First-principles data

## CrB-type strontium monosilicide
r2SCAN+rVV10 results
mean atomic volume: 27.4 Å3/atom
experiment: volume = 27.64 Å³/atom (diffraction)

## rhombohedral thorium hafnium nitride (ThHfN2) (#166)
r2SCAN, for the best-conducting or the mean polarisation results
remark: above a zero of ε1 at 0.70 eV that is too damped to count
lowest plasmon energy ħω_p (highest-conductivity or averaged polarization): 2.76 eV

## Zr5Pb3Te (P63/mcm)
DFT-PBEsol results
calculated electronic band gap: 0.00 eV

## ThSiI (P-3m1)
r2SCAN+rVV10 results
exfoliation energy: 15.0 meV/Å²

## LiBe2BS4 (Pmn21)
DFT-PBEsol results
calculated electronic band gap: 3.05 eV

## orthorhombic NaLiTeO4 (#26)
DFT (r2SCAN) results
remark: without LO-TO splitting
highest optical phonon frequency at Γ: 790 cm-1

## tetragonal niobium beryllium silicide (NbBeSi) (#129)
DFT (r2SCAN) results
mean atomic volume: 13.0 Å3/atom

## hexagonal Zr6CuBi2 intermetallic (#189)
DFT-PBEsol results
logarithmic average phonon frequency ω_log: 14.7 meV
λ_L (clean limit): 84 nm
ξ_0 (clean limit): 1890 nm
λ⟨ω²⟩: 109 meV²

## orthorhombic erbium copper phosphide (ErCuP2) (#62)
DFT (r2SCAN) results
remark: 4f levels left out
calculated electronic band gap: 0.00 eV

## orthorhombic AgHg2AsO4 (#55)
r2SCAN, averaged at 300 K results
⟨m_h*⟩: 0.84 m₀

## rhombohedral nickel beryllium silicide (Ni5Be3Si4) (#160)
DFT (r2SCAN) results
mean atomic volume: 10.8 Å3/atom

## Li2TbTl (Fm-3m)
DFT-PBEsol results
volumetric mass density: 8.09 g cm⁻³
N(E_F): 0.22 per eV per atom

## β-gallium oxide
r2SCAN+rVV10 results
wavenumber of the lowest optical phonon at the Γ point: 111 cm-1
maximum zone-center phonon frequency with LO-TO splitting: 796 cm-1
smallest eigenvalue of the total (electronic + ionic) static dielectric tensor: 9.89

## hexagonal NaN3 (sodium azide) (#194)
hybrid DFT (HSE06) results
calculated smallest direct band-gap energy E_g,dir: 5.53 eV

## cubic Nb13Pt3 intermetallic (#202)
DFT (r2SCAN) results
mean atomic volume: 17.6 Å3/atom

## hexagonal sodium barium phosphide (NaBaP) (#189)
r2SCAN, for one domain at 0 K results
magnitude of the longitudinal piezoelectric coefficient d_33 along c: 0.0 pC/N

## rocksalt rubidium bromide
r2SCAN+rVV10 results
net magnetic moment μ: 0.00 μB/atom

## orthorhombic strontium calcium titanium oxide (SrCaTi2O6) (#63)
DFT (r2SCAN) results
net magnetic moment μ: 0.00 μB/atom

## triclinic La2ZnSi3O10 (#2)
DFT (r2SCAN) results
high-frequency dielectric constant: 3.56
wavenumber of the lowest optical phonon at the Γ point: 64 cm-1
maximum zone-center phonon frequency with LO-TO splitting: 1034 cm-1
mean wavenumber of the polar vibrational modes: 107 cm-1

## B2 ScPt
DFT-PBEsol results
resistivity ρ at 300 K: 19.3 uOhm cm

## cubic RbNbO3 (rubidium niobate) (#221)
hybrid DFT (HSE06) results
enthalpy of formation: -2.47 eV per atom

## orthorhombic AlPN2 (#31)
DFT (r2SCAN) results
calculated smallest direct band-gap energy E_g,dir: 2.20 eV

## rhombohedral calcium magnesium oxide (CaMg4O5) (#166)
a calculation of effective masses (r2SCAN on HSE06's structure, without spin-orbit coupling) results
remark: or more
maximum directional electron effective mass: 50 m₀

## monoclinic potassium tantalum molybdenum sulfide (K2TaMo5S6) (#6)
r2SCAN+rVV10 results
net magnetic moment μ: 0.00 μB/atom